{"compound": "brucite MgH2O2", "space_group": "P-3m1, #164", "method": "PET-MAD-S 1.6+D3(BJ) (machine-learned potential)", "volume [Å³/atom]": 8, "experimental value": "volume 8.15 Å³/atom (diffraction)"}
{"compound": "AlB2", "space_group": "P6/mmm", "method": "vdW-DF-cx", "volume [Å³/atom]": 9}
{"compound": "orthorhombic CuAl3", "space_group": "Cmmm, #65", "method": "GGA-PBE", "volume [Å³/atom]": 15}
{"compound": "cubic MgSr", "space_group": "Pm-3m, #221", "method": "GGA-PBEsol", "volume [Å³/atom]": 35}
{"compound": "L12 ScGa3", "space_group": "Pm-3m, #221", "method": "GGA-PBE", "volume [Å³/atom]": 18, "experimental value": "volume 17.17 Å³/atom (diffraction)"}
{"compound": "calcite CaCO3", "space_group": "R-3c, #167", "method": "GGA-PBE", "volume [Å³/atom]": 13, "experimental value": "volume 12.25 Å³/atom (295 K, diffraction)"}
{"compound": "B2 GaRu", "method": "GGA-PBEsol", "volume [Å³/atom]": 13, "experimental value": "volume 13.64 Å³/atom (diffraction)"}
{"compound": "YPS4", "space_group": "I-4", "method": "GGA-PBEsol", "volume [Å³/atom]": 22, "experimental value": "YPS4 (I41/acd): volume 22.47 Å³/atom (diffraction)"}